Calculated properties

GGA-PBEsol run on FeB-type MnB (Pnma) finished: volume per atom = 8 Å³ per atom; vs experiment: volume = 8.59 Å³/atom (300 K, diffraction)
GGA-PBEsol run on Zn2SnSe4 (I-4), at 6 GPa finished: volume per atom = 22 Å³ per atom
GGA-PBEsol run on InHgAt₄ (No. 82) finished: ΔHf = -0.4 eV atom⁻¹
rev-vdW-DF2 run on cesium sodium iridium chloride (Cs₂NaIrCl₆) (No. 225), +1.6% uniaxial strain along [110] finished: strain-induced change in total energy = -2.582 meV per atom, σ (uniaxial, tension positive) = 0.542 GPa
r2SCAN+SOC run on trigonal barium disilicide, -1.6% uniaxial strain along [11-20] finished: volume per atom = 25 Å³ per atom; vs experiment: unstrained BaSi2 (P-3m1): volume = 25.20 Å³/atom (diffraction)
r²SCAN run on VRh (Pm-3m) finished: volume per atom = 14 Å³ per atom; vs experiment: VRh (P4/mmm): volume = 13.58 Å³/atom (diffraction)
GGA-PBEsol run on intermetallic ScCoAl₅ (No. 123) (remark: without LO-TO splitting) finished: maximum zone-center phonon frequency (no LO-TO splitting) = 383 cm^-1
optPBE-vdW run on intermetallic MgPtCuTl (No. 216) (remark: without LO-TO splitting) finished: maximum zone-center phonon frequency (no LO-TO splitting) = 213 cm^-1
WC run on intermetallic ScHfCo₄ (No. 216) finished: volume per atom = 13 Å³ per atom
AM05 run on intermetallic ScHfAuZn (No. 99) finished: volume per atom = 18 Å³ per atom
r²SCAN run on NaLaOTe (No. 129) (remark: doubtful) finished: directionally averaged hole effective mass (harmonic mean) = 0.665 m₀
HSE run on iridium germanide (IrGe₂) (No. 225), on the lattice of IrSn2 finished: electronic density of states near the Fermi level (within about 0.2 eV) = 0.396 states/eV per atom, mean magnitude of the group velocity on the Fermi surface = 7.624 10⁵ m/s